Within DFT-r2SCAN, ordered Ge0.5Si0.5C in P-4m2 (external pressure of 5 GPa) is found to have a volume of 10.9 Å³/atom.
Within DFT-HSE06, epsilon-Au3In (biaxial ε∥ = -0.75%, (001) plane) is found to have a volume of 18.3 Å³/atom. Measurements on unstrained Au3In (Pmmn) find a volume of 17.98 Å³/atom (diffraction).
Within DFT-r2SCAN, Ga5InP3Sb3 in P3m1 is found to have a volume of 25.3 Å³/atom.
Within DFT-PBEsol, BaO6Pb2Zr in P4mm is found to have a volume of 15.1 Å³/atom.
Within PET-OMat-S (machine-learned potential), Ge2MgPtY in I-4m2 is found to have a volume of 19.0 Å³/atom.
Within DFT-PBEsol, MoNi2V5 in P-4m2 is found to have a volume of 12.6 Å³/atom.
silicon disulfide in Pnnm was studied in DFT-r2SCAN, where its volume equals 17.2 Å³/atom. As measured, SiS2 (I-42d) has a volume of 21.34 Å³/atom (diffraction).
Within PBEsol0, Al3As2BiGaSb in Cm is found to have a volume of 25.9 Å³/atom.
Ag2NaTa3O9 in P-3m1 was studied in DFT-PBEsol, where its volume equals 12.3 Å³/atom.
SnGe2Si6C in Cm was studied in GFN1-xTB (tight binding), where its volume equals 20.8 Å³/atom.
GaNb5 in P2/m was studied in DFT-r2SCAN, where its volume equals 17.5 Å³/atom.
NbRu3 in P63/mmc was studied in MACE-MPA-0 (machine-learned potential), where its volume equals 15.0 Å³/atom.
Within DFT-PBEsol, CoMn8 in I4/mmm (remark: not the ground state; doubtful) is found to have a volume of 10.3 Å³/atom.
Within PBEsol+D3, O2Rb2Sr in P-3m1 (remark: doubtful: it relaxed to a cell whose proportions differ from the given one's by over 8%) is found to have a volume of 21.7 Å³/atom.
Within PET-OMat-S (machine-learned potential), FeSiY in P4/nmm is found to have a volume of 17.7 Å³/atom.
BeHg3SeTe3 in Pmm2 was studied in PET-OMAD-S (machine-learned potential), where its volume equals 29.6 Å³/atom.
Within DFT-HSE06, Au2InSr in R-3m is found to have a volume of 25.8 Å³/atom.
Al4PdRu3 in Im-3m was studied in PET-OMAD-S (machine-learned potential), where its volume equals 13.2 Å³/atom.
ordered Si0.3Ge0.7 in R3m (biaxial ε∥ = +1%, (0001) plane) was studied in Tersoff (force field), where its volume equals 22.1 Å³/atom.
ordered In0.4Ga0.6As0.8Sb0.2 in I-4m2 was studied in DFT-r2SCAN, where its volume equals 26.2 Å³/atom.
Si6TaTiV in Fmm2 was studied in DFT-r2SCAN, where its volume equals 13.8 Å³/atom.
Al3W in Pm-3m was studied in r2SCAN+SOC, where its volume equals 14.9 Å³/atom.
AgCdSn in I4mm was studied in r2SCAN+SOC, where its volume equals 21.9 Å³/atom.
Within DFT-PBEsol, SiSn2 in Imma is found to have a volume of 29.0 Å³/atom.